1. AlGa2Hf2 [Fdd2, orthorhombic]: r2SCAN net spin moment 0.00 Bohr magnetons per atom
2. Ce2SbTe [P4/mmm]: r2SCAN+rVV10 (remark: the magnetic order is undecided) net spin moment 0.00 Bohr magnetons per atom
3. Ta2Te [P4/nmm, tetragonal]: r2SCAN net spin moment 0.00 Bohr magnetons per atom
4. Tl2Ti4(AsO4)(PO4)5 [C2]: HSE06 net spin moment 0.00 Bohr magnetons per atom
5. NiO6TeTi [P42nm, tetragonal]: HSE06 net spin moment 0.00 Bohr magnetons per atom
6. GeSiO4 [P3121]: r2SCAN net spin moment 0.00 Bohr magnetons per atom
7. IrAsSe [P213]: r2SCAN+rVV10 net spin moment 0.00 Bohr magnetons per atom
8. AuSeTe [P2/c, monoclinic]: r2SCAN+rVV10 net spin moment 0.00 Bohr magnetons per atom
9. Cl9Cs3Hg2Mn [R-3m, rhombohedral]: r2SCAN+rVV10 net spin moment 0.00 Bohr magnetons per atom
10. BErNi4 [P6/mmm, hexagonal]: r2SCAN (remark: 4f moments left out) net spin moment 0.00 Bohr magnetons per atom; vs measured: saturation moment per atom = 1.283 μB (polycrystal, magnetization)
11. HfSeTa [P4/nmm, tetragonal]: r2SCAN+D4 net spin moment 0.00 Bohr magnetons per atom
12. stannite-type Cu2Se4SiZn: r2SCAN+rVV10 net spin moment 0.00 Bohr magnetons per atom
13. TaBe3 [R-3m]: r2SCAN net spin moment 0.00 Bohr magnetons per atom
14. K3NaSn3Se8 [P4/nbm]: r2SCAN net spin moment 0.00 Bohr magnetons per atom
15. NaS3Sn2 [Immm, orthorhombic]: r2SCAN+rVV10 net spin moment 0.00 Bohr magnetons per atom
16. AgBi2Te4 [R-3m]: r2SCAN+rVV10 net spin moment 0.00 Bohr magnetons per atom